Simulation summary

With r2SCAN meta-GGA, we obtain for sulvanite-type Cu₃NbS₄ a volume per atom of 21 Å3/atom. As measured, it has a volume of 20.80 Å³/atom (294 K, diffraction). Calculations on ordered GaSe₀.₂₅S₀.₇₅ [P3m1, No. 156] with PET-MAD-S 1.6+D3(BJ) (machine-learned potential) yield a volume per atom of 22 Å3/atom. With r2SCAN meta-GGA, we obtain for VTaNb2N4 [P3m1] a volume per atom of 10 Å3/atom. Calculations on cubic perovskite RbMgF3 [Pm-3m] with PBE+D3(BJ) yield a volume per atom of 14 Å3/atom. Calculations on LiCo₂C₂O₇ [Cc, No. 9] with PBE+U yield a volume per atom of 13 Å3/atom. Calculations on ordered Ga₀.₅Al₀.₅P [P3m1, No. 156] with PET-MAD-S 1.6 (machine-learned potential) yield a volume per atom of 20 Å3/atom. Calculations on In3P2Sb [P3m1] (+1% biaxial strain in the (0001) plane) with DFT-LDA yield a volume per atom of 28 Å3/atom. Calculations on AgAl₇ [C2/m, No. 12] (P = 3 GPa) with PET-MAD-S 1.6 (machine-learned potential) yield a volume per atom of 16 Å3/atom. With SevenNet-0 (machine-learned potential), we obtain for ZrGe₃O₈ [Immm, No. 71] a volume per atom of 11 Å3/atom. With PBE+D3(BJ), we obtain for orthorhombic SiS₂ (+2.4% equibiaxial strain in (001)) a volume per atom of 25 Å3/atom. When unstrained SiS2 (Ibam) is measured, the volume is 24.96 Å³/atom (diffraction). Calculations on Chevrel-phase NaMo₆Se₈ (P = 8 GPa) with GFN1-xTB (tight binding) yield a volume per atom of 18 Å3/atom. As measured, NaMo6Se8 (R-3) at ambient pressure has a volume of 20.66 Å³/atom (300 K, diffraction). With DFT (PBEsol), we obtain for Si₄CGe₃ [Amm2, No. 38] (+1.6% axial strain in the [010] direction) a volume per atom of 18 Å3/atom.